According to r²SCAN, Ba2YCu4O8 (space group Cmmm) has an incompressibility of 119 GPa. Experimentally, it has a bulk modulus of 108.4 GPa (powder, synchrotron X-ray diffraction in helium at room temperature).
According to phonons alone in r2SCAN, at 300 K, LaNi2Rh3 (space group P6/mmm) has an electronic mean free path ℓ at T = 300 K from r²SCAN, with any spin–orbit coupling correction included of 3.8 nm and a resistivity due to electron-phonon scattering at 300 K of 25.14 micro-ohm cm.
At the Boltzmann equation in r2SCAN+U level, Li2Fe3F8 (space group P4_332) (temperature: 300, grain: 20) shows a mean relative phonon linewidth at 300 K (BTE, r2SCAN+U) of 2.78 % and a relative contribution of phonon coherences to the lattice thermal conductivity at 300 K (BTE, r2SCAN+U) of 22.73 %.
At the a fit to the RPA's screening (on r2SCAN's bands) level, ZrOSe (space group P213) shows a range-separation parameter of the model dielectric function of 1.36 Å⁻¹.
According to r²SCAN, NiPtF6 (space group R-3) has a largest atomic magnetic moment of 1.70 Bohr magnetons, a magnetisation μ0M of 0.25 T and a ferromagnetic stabilization energy relative to the lowest competing magnetic order of 2 meV per magnetic atom. Experimentally, NiPtF6 (R-3) has a saturation moment per atom of 0.136 μB (LiSbF6 type, 4.2 K, magnetization vs 1/H).
At the r2SCAN+rVV10 level, LiErCl4 (space group P2/c) shows a ΔHf of -2.49 eV atom⁻¹.
At the r²SCAN level, zircon-type LuPO4 (space group I41/amd) shows an ε(0) of 8.8.
According to r2SCAN, quasi-harmonic to first order, ferroelectric orthorhombic ZrO2 has an axial thermal expansivity (1/c)(dc/dT) at 300 K from the r2SCAN meta-GGA of 6.9 ×10⁻⁶ K⁻¹. Experiment gives ZrO2 (tetragonal, P42/nmc) a linear thermal expansion coefficient of 11.4 10⁻⁶/K (along c, yttria-stabilised).
At the r²SCAN level, YCo2In (space group Pmma) shows an atomic volume of 18.1 A^3/atom.
At the DD-r2SCANH with spin-orbit coupling level, Cu2ZnSiSeS3 (space group Pc) shows a smallest vertical gap relative to the band gap Eg, both from DD-r2SCANH of 0.00 eV.
At the Meep, on r2SCAN level, TbDy2Ru (space group Pnma) shows a contrast of the reticle's dense line/space pattern of 94.1 % and a reticle-induced offset in best focus between two pitches of 13.0 nm.
According to r2SCAN with the gap of HSE06, with independent particles, bixbyite In2O3 (space group Ia-3) has a max. principal RI (λ = 633 nm) of 2.04.
According to r2SCANh, Sc2GeTe4 (space group R-3m) has a calculated band-gap energy of 1.41 eV.
According to r²SCAN, Cu2Ga2Se3S (space group C2) has a volumetric mass density of 5.30 g/cc, an energy above the convex hull of competing phases of 4 meV atom⁻¹ and a crystal binding energy relative to isolated atoms of 3.61 eV atom⁻¹.
At the MPB, on r2SCAN with the gap of HSE06 level, TaNbO4 (space group I41) (remark: the shortest wavelength that was tried) shows a short-wavelength limit of anomalous group-velocity dispersion in a waveguide of 1128 nm.
At the HSE06 level, LaBiO2I2 (space group P4mm) shows a calculated minimum vertical gap between the valence and conduction bands of 2.76 eV.
According to linear response in r2SCAN, Ni5Al6 (space group Immm) has a total EPC strength of 0.26.
According to AMSET without the carriers' screening of phonons (r2SCAN's bands fitted to HSE06's, with spin-orbit coupling), hexagonal GaTe (space group P6_3/mmc) has an AMSET electron drift mobility at T = 300 K of 341 cm²/Vs, an n-type PF_max at 300 K calculated with AMSET of 18.6 μW/(cm K²), a thermoelectric power from AMSET for 10¹⁹ electrons/cm³ at 300 K of -241 μV K⁻¹, a ZT at optimal n-type doping (T = 300 K, assumed κL) of 0.42, an AMSET-calculated n-type mobility at 300 K along the axis with the second-highest mobility of 350 cm²/Vs and a Fröhlich scattering rate for electrons in the pristine material at 300 K of 17.5 per ps. Measurements on GaTe (C2/m) find an electron mobility of 14 cm²/(V s) (298 K).
According to r²SCAN, the (10-11) surface of AlB2-type VB2 (space group P6/mmm) has a surface energy σ of 2.15 J m⁻².
According to r²SCAN, Dy2FeCo3 (space group R-3m) (remark: 4f moments left out) has a net magnetic moment μ of 0.83 Bohr magnetons per atom.
According to HSE06, K3EuV2O8 (space group P2_1/m) has a calculated minimum vertical gap between the valence and conduction bands of 3.23 eV.
At the r²SCAN level, Fe3Pb (space group Pmmn) shows an atomic volume of 15.4 A^3/atom.
According to r²SCAN, ScNiAl2 (space group Cmcm) has an elastic shear modulus of 73 GPa and a Young modulus of 180 GPa.
At the r²SCAN level, Ti5Tl (space group Cmmm) shows a calculated band-gap energy of 0.00 eV.